DFT results

InBN2 in P-4m2; DFT (PBEsol); volume: 10 Å³ per atom
bcc lithium metal, at 1 GPa; r2SCAN meta-GGA; volume: 20 Å³ per atom [measured: Li (Im-3m) at ambient pressure: volume = 21.05 Å³/atom (20 K, diffraction)]